Formula  Space group  System  lab value  Theory  Remark  VBM depth below vacuum [eV]
VMoO5  P4/n  sheet, 2 layers  -  HSE06  doubtful: this k-mesh is coarse for a metal  7.90
In2AlAs3  I-4m2  (100) surface, 8.5 Å film  -  LDA  -  5.20
ZrGeO4  Cmmm  (100) surface, 13.1 Å film  -  HSE06@PBE  -  9.05
tetragonal Pb2SSe(110) slab  P4/mmm, No. 123  thickness t = 9.0 Å  -  MS2  -  4.48
CsGaS2-mC16(001) slab  -  thickness t = 8.3 Å  -  vdW-DF-cx  -  5.28
Ge(111) slab  -  H-terminated 9.9 Å slab  -  PBEsol  -  4.47
K2NiF4-type Ba2SnO4(001) slab  -  thickness t = 19.8 Å  -  revTPSS  -  3.73
monoclinic Pb5Se3Te2(110) slab  C2/m, No. 12  thickness t = 8.3 Å  -  PBE  -  4.65
monoclinic LiAgTa2Te6(010) slab  C2/m, No. 12  thickness t = 3.7 Å  -  PBE  -  4.88
hexagonal Li3Sb(11-20) slab  P63/mmc, No. 194  thickness t = 4.6 Å  Li3Sb (α, Na3As type, P63/mmc): ionisation energy = 3.9 eV (photoemissive threshold)  LDA  -  3.62
Sn2Ge2Se3S5  -  sheet  -  PBE  doubtful  6.18
rhombohedral PbSnSSe(11-20) slab  R3m, No. 160  thickness t = 4.2 Å  -  LDA  -  4.95
orthorhombic Sn2SSe  Pmc21, No. 26  two-dimensional (2D) nanosheet, 3L  -  HSE06@PBE  doubtful  4.62
rhombohedral GeSe  R3m, No. 160  two-dimensional (2D) nanosheet, 1 ML  GeSe (orthorhombic (GeS-type, Pnma)): ionisation energy = 5.47 eV (photoemission)  optB88-vdW  doubtful  6.15
hexagonal Hg2SSe(10-10) slab  P63mc, No. 186  thickness t = 3.8 Å  -  LDA  -  5.54
Ga3Te2S  -  two-dimensional (2D) nanosheet  -  HSE06  -  5.67
TeI  -  two-dimensional (2D) nanosheet  -  PBE+D3  -  5.38
rhombohedral Pb5S2Se2Te(11-20) slab  R-3m, No. 166  thickness t = 8.6 Å  -  HSE03  -  4.92
tetradymite-type Sb2SeTe2  R-3m  sheet, 3 layers  -  r2SCAN+D4  -  4.66
Mo3SeS5  -  two-dimensional (2D) nanosheet  -  PBEsol  doubtful  5.68
zinc-blende GaN(110) slab  F-43m, No. 216  thickness t = 6.4 Å  GaN (P63mc): ionisation energy = 7.5 eV (p-type; sum of electron affinity and band gap)  HSE06@PBE  -  6.68
orthorhombic MgZn2O3(010) slab  Imm2, No. 44  thickness t = 14.7 Å  -  HSE06@PBE  -  7.62
monoclinic Y2HfSiO7(010) slab  Cm, No. 8  thickness t = 4.6 Å  -  PBEsol  -  4.83
tetragonal SnSiO4(110) slab  I41/amd, No. 141  thickness t = 11.6 Å  -  HSE06@PBE  -  9.26
Mo4TeSeS6  -  two-dimensional (2D) nanosheet  -  HSE03  doubtful  5.66
CuPt-ordered Ga2PAs  R3m  (11-20) surface, 5.9 Å film  -  PBEsol  -  5.18
monoclinic Cu2SnS3(010) slab  -  thickness t = 11.3 Å  Cu2SnS3 (Cc): ionisation energy = 5.18 eV (powder, photoemission yield spectroscopy)  PBE  -  4.79
γ-GaSe  R3m, No. 160  two-dimensional (2D) nanosheet, 1 ML  GaSe (P-6m2): ionisation energy = 5.4 eV (ultraviolet photoemission in ultrahigh vacuum)  r2SCAN+D4  -  6.06
Tl2ClI  Amm2  sheet, 3 layers  -  PBEsol  doubtful  4.82
Na2Te  -  thin (110)-oriented layer, slab thickness of about 8 Å  -  HSE06@PBE  -  5.09
CuGaSTe  R3m  (11-20) surface, 4.0 Å film  -  HSE06  -  5.94
orthorhombic Li2SbNbO6(010) slab  Amm2, No. 38  thickness t = 10.0 Å  -  PW91  -  7.48